Calculated properties

* cubic perovskite potassium trifluoromanganate (Pm-3m, #221): PBEsol highest spin moment of any atom 4.382 Bohr magnetons [measured: ordered moment = 5.1 μB (perovskite, for Mn, neutron diffraction)]
* VS (vanadium(II) sulfide) (R-3m, #166): PBE highest spin moment of any atom 2.337 Bohr magnetons
* CoF2 (cobaltous fluoride) (P4_2/mnm, #136): PBE+U highest spin moment of any atom 2.799 Bohr magnetons [measured: ordered moment = 2.57 μB (rutile, powder, for Co, neutron diffraction)]
* AgCrF4 (P2/c, #13): PBE+U highest spin moment of any atom 2.930 Bohr magnetons
* P6Ta3V7 (P-62m, #189): PBE highest spin moment of any atom 0.000 Bohr magnetons
* ordered MnTe0.5Se0.5 (P3m1, #156), FM ordering: PBE highest spin moment of any atom 4.229 Bohr magnetons
* BiMnS3 (C2/m), +2.25% biaxial strain in the (010) plane, other dimensions held: LDA highest spin moment of any atom 2.979 Bohr magnetons
* CoCuNiO4 (Pnma, #62): PBE+U highest spin moment of any atom 2.790 Bohr magnetons
* CdCoO7Ta2 (Ima2, #46): r2SCAN highest spin moment of any atom 2.710 Bohr magnetons
* NaNiO2 (sodium nickel dioxide) (P2_1/c, #14), (001) in-plane biaxial strain of +2%: PBEsol highest spin moment of any atom 0.703 Bohr magnetons, strain-induced change in total energy 4.433 meV per atom, mean biaxial stress (tension positive) 3.878 GPa [measured: unstrained NaNiO2 (monoclinic Jahn-Teller distorted layered structure, C2/m): ordered moment = 1 μB (powder, for Ni, neutron diffraction)]
* F4FeMn (P-4m2, #115): r2SCAN highest spin moment of any atom 4.630 Bohr magnetons
* AuFeMnO4 (Pnma, #62): PBE+U highest spin moment of any atom 4.260 Bohr magnetons
* FeNi2O6Re (R3, #146): r2SCAN highest spin moment of any atom 3.980 Bohr magnetons
* Cr2F5 (C2/c), -1.5% uniaxial strain along [010]: PBE highest spin moment of any atom 3.611 Bohr magnetons, strain-induced change in total energy 1.710 meV per atom, σ_uniaxial (tensile > 0) -1.980 GPa [measured: unstrained Cr2F5 (C2/c): ordered moment = 2.66 μB (for Cr, 2 K, neutron powder diffraction)]
* AsMnNa (P4/nmm, #129), (110) in-plane biaxial strain of -2.4%: LDA highest spin moment of any atom 3.595 Bohr magnetons, strain-induced change in total energy 7.195 meV per atom, mean biaxial stress (tension positive) -2.790 GPa [measured: unstrained AsMnNa (PbFCl type, P4/nmm): ordered moment = 4.01 μB (for Mn, extrapolated to 0 K)]
* Gd2O2Se (gadolinium oxyselenide) (P-3m1, #164), ε = +1.5% along [0001], all other strain components zero: SCAN highest spin moment of any atom 6.838 Bohr magnetons